First-principles data

[TASK] Ac2SiCl2 (No. 164): computed smallest direct gap = 1.369 eV
[DFT-PBEsol] BaAl2Hf2O8 (P-3): static dielectric constant = 7
[MACE-MPA-0 (machine-learned potential)] Ru7Rh2Ni intermetallic (No. 156): elastic constant C44 = 139.7 GPa, Poisson's ratio (Hill average) = 0.266, longitudinal speed of sound in a polycrystal = 6.751 km/s, transverse speed of sound in a polycrystal = 3.811 km/s, elastic Debye temperature = 527.9 K
[mBEEF] strontium iridium indium germanide (Sr2Ir4InGe3) (No. 115) (remark: doubtful: it includes the strain energy of another functional's geometry): formation energy = -0.5 eV per atom
[HLE17] 3R-molybdenum diselenide (No. 160), ε_[0001] = +1%, uniaxial: computed smallest direct gap = 1.434 eV [experimental value: unstrained MoSe2 (P63/mmc): smallest direct gap = 1.42 eV (bulk)]
[DFT-PBEsol] RbBeSb (P63/mmc): mean electron effective mass = 0.35 electron masses
[DFT-PBEsol] ScHfAu4Si2 (Amm2): density of states within about 0.2 eV of the Fermi level = 0.311 states/eV per atom
[AM05] copper germanium selenide (Cu2GeSe3) (No. 9): computed band gap = 0.0 eV [experimental value: band gap = 0.81 eV (300 K, optical absorption edge)]
[DFT-HSE06] Mn2Ir2Co2GaSi (No. 115), (001) in-plane biaxial strain of -0.75%: net magnetic moment = 1.2 μB per atom
[DFT-PBEsol] Sc2Ru4GaSn (P4/mmm): computed band gap = 0.0 eV
[PET-OMat-S+D3(BJ) (machine-learned potential)] Hf2SnS2Se4 (No. 156): lowest optical phonon at the zone centre (negative if imaginary) = 20.92 cm⁻¹
[HSE12] copper aluminate spinel (remark: doubtful: the run may have ended in a false, metastable or unconverged electronic or spin state): largest spin moment on one atom = 0.660 μB
[DFT (LDA)] NpNi2Si2 (I4/mmm) (remark: not the ground state): net magnetic moment = 0.7 μB per atom
[DFT-PBEsol] lithium germanide (Li8Ge) (No. 139): density of states within about 0.2 eV of the Fermi level = 0.334 states/eV per atom, elastic constant C11 = 39.89 GPa, elastic constant C12 = 6.53 GPa, elastic constant C13 = 8.23 GPa, elastic constant C33 = 53.55 GPa, elastic constant C44 = 13.14 GPa
[SG4] molybdenum (Mo) (No. 229), ε_[001] = -1.2%, uniaxial: density of states within about 0.2 eV of the Fermi level = 0.609 states/eV per atom, mean Fermi velocity = 8.055 10⁵ m/s, energy relative to the unstrained cell = 3.382 meV/atom, uniaxial stress, positive in tension = -5.378 GPa
[TM] YGaI2Cl2 (No. 2), (001) in-plane biaxial strain of -1%: computed band gap = 1.7 eV
[DFT-HSE06] silver hydrogen fluoride (AgHF2) (No. 194), (0001) in-plane biaxial strain of +1.6%: strain normal to the (0001) plane = -1.858 %
[DFT-HSE06] Pb2MgNSb (No. 123): density of states within about 0.2 eV of the Fermi level = 0.264 states/eV per atom
[revTPSS] NbCoNiAl intermetallic (No. 216) (remark: doubtful: the cell isn't fully relaxed): formation energy = -0.4 eV per atom
[r2SCAN+rVV10] C16H14IN3Se2 (No. 1): hole mass (harmonic mean over directions) = 3.921 m_e
[PET-MAD-S 1.6 (machine-learned potential)] cobalt diselenide (CoSe2) (No. 12): volume = 17 Å³ per atom [experimental value: CoSe2 (Pa-3): volume = 16.76 Å³/atom (diffraction)]
[GAM] LaLuCu2O4 (P-3m1): shear modulus (Hill average) = 30.31 GPa, Young's modulus (Hill average) = 82.74 GPa, elastic constant C11 = 156.0 GPa, elastic constant C12 = 59.45 GPa, elastic constant C13 = 71.57 GPa
[WC] strontium magnesium oxide (SrMgO4) (No. 5): computed smallest direct gap = 3.314 eV
[DFT-r2SCAN] CdMgSTe (I-4m2), at 6 GPa (remark: doubtful: the average over energy may be far from the value at the Fermi level itself, and can even change the other way): density of states within about 0.2 eV of the Fermi level = 0.050 states/eV per atom